Computed values

crystal  symmetry  measured  functional  V/N [A^3/atom]
Ba₈B₁₂S₇  P4/mmm  -  r²SCAN+rVV10  20.6
PdTi11O24  Pmmm  -  r²SCAN+U  10.5
monoclinic perovskite bismuth scandate  -  BiScO3 (C2): volume 13.73 Å³/atom (diffraction)  r2SCAN  13.8
Sr₁₆CuHf₁₅O₄₅F₃  R3  -  r2SCAN  13.8